| compound | space group | system | method | remark | result | expt. |
|---|---|---|---|---|---|---|
| Al6 As1 N2 P2 Sb1 | P1 | - | optB88-vdW | - | mean density of states in a window of roughly ±0.4 eV centred on EF 0.070 states/eV per atom | - |
| Al1 Co2 Nb2 Ni1 | P2/m | - | SG4 | - | mean density of states in a window of roughly ±0.4 eV centred on EF 0.875 states/eV per atom | - |
| Au4 In7 Pd1 | P-43m | - | rSCAN | - | mean density of states in a window of roughly ±0.4 eV centred on EF 0.398 states/eV per atom | - |
| O3 Ru1 Sb1 | R3c | with the lattice vectors of SbCrO3 | PBEsol | - | mean density of states in a window of roughly ±0.4 eV centred on EF 0.559 states/eV per atom; maximum zone-centre vibrational frequency of the computational cell 582.0 cm⁻¹ | - |
| Mg1 O3 Sn2 | Pmm2 | with the lattice vectors of MgZn2O3 | PBEsol | - | mean density of states in a window of roughly ±0.4 eV centred on EF 0.193 states/eV per atom | - |
| B7N6As | R3m | - | LDA | - | mean density of states in a window of roughly ±0.4 eV centred on EF 0.062 states/eV per atom | - |
| Ti4Ir3PtGe4 | P-43m | - | PBEsol | - | mean density of states in a window of roughly ±0.4 eV centred on EF 1.016 states/eV per atom; Hill shear modulus 45.07 GPa; VRH Young's modulus 124.5 GPa; maximum zone-centre vibrational frequency of the computational cell 272.9 cm⁻¹; energy of mixing ΔE_mix (reference states: TiPtGe and TiIrGe, both in space group F-43m) 0.299 meV per atom; Voigt-Reuss-Hill Poisson ratio ν_VRH 0.381 | - |
| N6 Pb3 W2 | I4/mmm | - | PBEsol | - | mean density of states in a window of roughly ±0.4 eV centred on EF 0.110 states/eV per atom; c11 153.6 GPa; c12 162.2 GPa; c13 57.25 GPa; c33 131.3 GPa; c44 14.75 GPa | - |
| Nb3In | Pm-3n | - | rev-vdW-DF2 | - | mean density of states in a window of roughly ±0.4 eV centred on EF 1.356 states/eV per atom | - |
| Hf1 Se4 Sn2 Te2 | C2/m | - | HSE06+D3(BJ) | doubtful: it relaxed to a cell whose proportions differ from the given one's by over 8% | mean density of states in a window of roughly ±0.4 eV centred on EF 0.215 states/eV per atom | - |
| Al1 W2 | I4/mcm | - | PBEsol | - | mean density of states in a window of roughly ±0.4 eV centred on EF 0.673 states/eV per atom | - |
| Ge2 La1 N1 Ru2 | Fmmm | - | HSE06 | - | mean density of states in a window of roughly ±0.4 eV centred on EF 0.263 states/eV per atom; maximum zone-centre vibrational frequency of the computational cell 817.9 cm⁻¹ | - |
| In2 Ir1 La1 | Cmcm | - | SCAN | - | mean density of states in a window of roughly ±0.4 eV centred on EF 0.489 states/eV per atom | - |
| Ba4Pd2CuAuP4 | Imm2 | - | r²SCAN | - | mean density of states in a window of roughly ±0.4 eV centred on EF 0.280 states/eV per atom; maximum zone-centre vibrational frequency of the computational cell 281.1 cm⁻¹; energy of mixing ΔE_mix (reference states: Ba2PdCuP2 and Ba2PdAuP2, both in space group P-6m2) -1.723 meV per atom | - |
| Mn1 Ti2 Tl1 | P4/mmm | - | LDA | - | mean density of states in a window of roughly ±0.4 eV centred on EF 0.706 states/eV per atom | - |
| VMoTaO6 | P42nm | - | PBEsol | not the ground state | mean density of states in a window of roughly ±0.4 eV centred on EF 0.484 states/eV per atom; degree of spin polarisation around EF 58.64 %; largest local magnetic moment (spin contribution) 1.478 μ_B | - |
| ordered Ba1.5Ca0.5Mg | P4/mmm | - | HISS | - | mean density of states in a window of roughly ±0.4 eV centred on EF 0.941 states/eV per atom | - |
| FeSn2 | I4/mcm | - | PBEsol | not the ground state | mean density of states in a window of roughly ±0.4 eV centred on EF 0.629 states/eV per atom; degree of spin polarisation around EF -32.49 %; largest local magnetic moment (spin contribution) 1.566 μ_B | ordered moment = 1.7 μB (for Fe, 5 K, magnetic structure in MAGNDATA) |
| Fe2 Mn2 N1 | P4/mmm | - | PBEsol | - | mean density of states in a window of roughly ±0.4 eV centred on EF 1.146 states/eV per atom; degree of spin polarisation around EF 6.66 %; largest local magnetic moment (spin contribution) 2.733 μ_B; energy of mixing ΔE_mix (reference states: Mn4N and Fe4N, both in space group Pm-3m) 23.15 meV per atom | - |
| Pd1 Pt1 Sn6 Sr2 | Amm2 | - | PBEsol | - | mean density of states in a window of roughly ±0.4 eV centred on EF 0.342 states/eV per atom; maximum zone-centre vibrational frequency of the computational cell 201.9 cm⁻¹; energy of mixing ΔE_mix (reference states: SrPdSn3 and SrPtSn3, both in space group I4mm) 0.652 meV per atom | - |
| Ag1 Au1 Ni4 Pd2 Sn4 | Immm | - | r²SCAN | - | mean density of states in a window of roughly ±0.4 eV centred on EF 0.513 states/eV per atom; maximum zone-centre vibrational frequency of the computational cell 242.6 cm⁻¹; energy of mixing ΔE_mix (reference states: PdNi2AgSn2 and PdNi2AuSn2, both in space group Cmmm) 0.088 meV per atom | - |
| Ba3 Ge2 Mg1 | Pn-3m | - | PBEsol | - | mean density of states in a window of roughly ±0.4 eV centred on EF 0.684 states/eV per atom; maximum zone-centre vibrational frequency of the computational cell 139.7 cm⁻¹ | - |
| C2 Si1 Zr3 | P63/mmc | - | HSE06 | - | mean density of states in a window of roughly ±0.4 eV centred on EF 0.242 states/eV per atom | - |
| As2 C1 V2 | C2/m | - | N12-SX | - | mean density of states in a window of roughly ±0.4 eV centred on EF 0.432 states/eV per atom | - |